Simulation summary

r2SCAN gives tetragonal PtS in P4₂/mmc a volume of 18.7 Å3/atom. As measured, PtS (P42/mmc) has a volume of 18.36 Å³/atom (diffraction).

MACE-MPA-0 (machine-learned potential) gives zinc-blende AlP in F-43m (-2% biaxial strain in the (001) plane) a volume of 20.3 Å3/atom.

PET-OMat-S (machine-learned potential) gives HfZr3Al2C2 in P3m1 a volume of 17.2 Å3/atom.

PBE gives AlB2-type TaB₂ a volume of 9.2 Å3/atom. Measurements on it find a volume of 8.90 Å³/atom (diffraction).

PBEsol gives zinc-blende CdSe ((111) in-plane biaxial strain of +2.4%) a volume of 29.0 Å3/atom. Measurements on unstrained CdSe (P63mc) find a volume of 28.05 Å³/atom (diffraction).

PBEsol predicts that rhombohedral ZnSiN₂ in R3m has a volume of 10.4 Å3/atom.

r2SCAN predicts that B2 MgAg (P = 5 GPa) has a volume of 16.9 Å3/atom. When MgAg (Pm-3m) at ambient pressure is measured, the volume is 17.64 Å³/atom (diffraction).

r2SCAN predicts that hexagonal Nb₂MoN₃ in P6̄m2 has a volume of 10.6 Å3/atom.

PBE gives Cu4BrCl3 in P-43m a volume of 20.8 Å3/atom.

r2SCAN gives trigonal TaVMoP₃ in P3m1 a volume of 14.5 Å3/atom.

PBE predicts that L12 ScAl₃ has a volume of 17.3 Å3/atom.

PET-OMAD-S (machine-learned potential) gives body-centered cubic Na (P = 8 GPa) a volume of 23.0 Å3/atom. Experiment gives Na (Im-3m) at ambient pressure a volume of 37.71 Å³/atom (5 K, diffraction).

r2SCAN predicts that tetragonal Hf₂Pd in I4/mmm has a volume of 19.3 Å3/atom. In experiments on Hf2Pd (I4/mmm), the volume is 19.48 Å³/atom (diffraction).

rev-vdW-DF2 predicts that cubic Li₂PdAl in F4̄3m has a volume of 14.1 Å3/atom. In experiments on Li2PdAl (F-43m), the volume is 13.72 Å³/atom (diffraction).

PBEsol gives hexagonal HfMoN₂ in P6̄m2 a volume of 10.6 Å3/atom.

PBEsol gives cubic Zn₃HgSe₄ in P4̄3m a volume of 23.9 Å3/atom.

r2SCAN predicts that cubic TiCuAl in F4̄3m has a volume of 16.1 Å3/atom.

PBE gives YAuGe in P63mc a volume of 21.2 Å3/atom. Experimentally, it has a volume of 20.52 Å³/atom (diffraction).

MACE-MPA-0 (machine-learned potential) gives rock-salt CaS in Fm-3m (+2.4% biaxial strain in the (001) plane) a volume of 24.4 Å3/atom. In the lab, unstrained CaS (Fm-3m) shows a volume of 23.03 Å³/atom (diffraction).

CHGNet 0.3.0 (machine-learned potential) gives rhombohedral GaScN₂ in R3m a volume of 13.2 Å3/atom.

MACE-MPA-0 (machine-learned potential) predicts that Pt2Si in I4/mmm (-1% biaxial strain in the (001) plane) has a volume of 15.5 Å3/atom. Experiment gives unstrained Pt2Si (I4/mmm) a volume of 15.49 Å³/atom (diffraction).

PBE predicts that rutile GeO₂ (P = 3 GPa) has a volume of 9.6 Å3/atom. When GeO2 (P42/mnm) at ambient pressure is measured, the volume is 9.21 Å³/atom (diffraction).

r2SCAN predicts that tetragonal TiWRhCu in P4mm has a volume of 14.3 Å3/atom.

PET-OMAD-S (machine-learned potential) gives trigonal NiCuAl in P3m1 a volume of 12.1 Å3/atom.